Calculated properties

BaCu2Ir (space group R-3m)
functional: LDA
mean density of states in a window of roughly ±0.2 eV centred on EF: 0.544 states/eV per atom
Fermi velocity averaged over the Fermi surface: 4.121 10⁵ m/s

Li5NiTi2 (space group I4/mmm), fixed Ti2NiZn5 cell
functional: PBEsol
mean density of states in a window of roughly ±0.2 eV centred on EF: 0.932 states/eV per atom

AuCu7Pt (space group Imm2), (100) biaxial strain, ε = +2.4%
functional: PBEsol
mean density of states in a window of roughly ±0.2 eV centred on EF: 0.346 states/eV per atom
E_strain: 10.80 meV/atom
mean in-plane stress σ∥ (positive = tensile): 5.901 GPa

germanium telluride (GeTe) (space group P63/mmc)
functional: r2SCAN
mean density of states in a window of roughly ±0.2 eV centred on EF: 0.172 states/eV per atom
Fermi velocity averaged over the Fermi surface: 5.919 10⁵ m/s
isotropic shear modulus μ (Hill approximation): 30.71 GPa
modulus of elasticity (Hill average): 76.31 GPa
elastic stiffness coefficient c11: 73.73 GPa
elastic stiffness coefficient c12: 28.96 GPa
experiment: GeTe (R3m): shear modulus = 20 GPa (resonant ultrasound spectroscopy at room temperature), Young's modulus = 50.9 GPa (resonant ultrasound spectroscopy at room temperature)

Ti3STe5 (space group P3m1), +1% biaxial strain in the (0001) plane
functional: HSE06+D3(BJ)
mean density of states in a window of roughly ±0.2 eV centred on EF: 0.218 states/eV per atom

HfInPd2 (space group P4/mmm), (001) biaxial strain, ε = +1.6%
functional: MS-B86bl
mean density of states in a window of roughly ±0.2 eV centred on EF: 0.515 states/eV per atom
Fermi velocity averaged over the Fermi surface: 4.005 10⁵ m/s
E_strain: 5.320 meV/atom
mean in-plane stress σ∥ (positive = tensile): 2.907 GPa

AlMn3Ta2 (space group Cmmm), (001) biaxial strain, ε = +1.2%
functional: r2SCAN
mean density of states in a window of roughly ±0.2 eV centred on EF: 0.473 states/eV per atom
near-EF spin polarization: -82.84 %
maximum site-projected spin moment: 1.109 Bohr magnetons

L12 LuPd3
functional: rev-vdW-DF2
mean density of states in a window of roughly ±0.2 eV centred on EF: 0.620 states/eV per atom
Fermi velocity averaged over the Fermi surface: 3.988 10⁵ m/s
isotropic shear modulus μ (Hill approximation): 66.31 GPa
modulus of elasticity (Hill average): 173.6 GPa
elastic stiffness coefficient c11: 213.0 GPa
elastic stiffness coefficient c12: 121.1 GPa

C4Hf2ScTa (space group P2/m)
functional: r2SCAN
mean density of states in a window of roughly ±0.2 eV centred on EF: 0.135 states/eV per atom

BiPdRh (space group P4/nmm)
functional: PBEsol
mean density of states in a window of roughly ±0.2 eV centred on EF: 0.532 states/eV per atom

RuB2 (space group Pmmn)
functional: SG4
mean density of states in a window of roughly ±0.2 eV centred on EF: 0.220 states/eV per atom

Fe2Ir (space group Cmcm)
functional: PBEsol
remark: not the ground state
mean density of states in a window of roughly ±0.2 eV centred on EF: 1.217 states/eV per atom
maximum site-projected spin moment: 0.000 Bohr magnetons

Rh3W (space group Pm-3m)
functional: HSE06
mean density of states in a window of roughly ±0.2 eV centred on EF: 0.510 states/eV per atom
Fermi velocity averaged over the Fermi surface: 5.035 10⁵ m/s

Pd2Sn3 (space group P63/mmc), (10-10) biaxial strain, ε = -1.5%
functional: HSE06
mean density of states in a window of roughly ±0.2 eV centred on EF: 0.260 states/eV per atom
E_strain: 4.267 meV/atom
mean in-plane stress σ∥ (positive = tensile): -2.020 GPa

CN4Nb5 (space group R-3m), under an applied pressure of 6 GPa
functional: r2SCAN+rVV10
remark: doubtful
mean density of states in a window of roughly ±0.2 eV centred on EF: 0.440 states/eV per atom

Al6NiRh3 (space group Amm2), under an applied pressure of 12 GPa
functional: HSE06
mean density of states in a window of roughly ±0.2 eV centred on EF: 0.332 states/eV per atom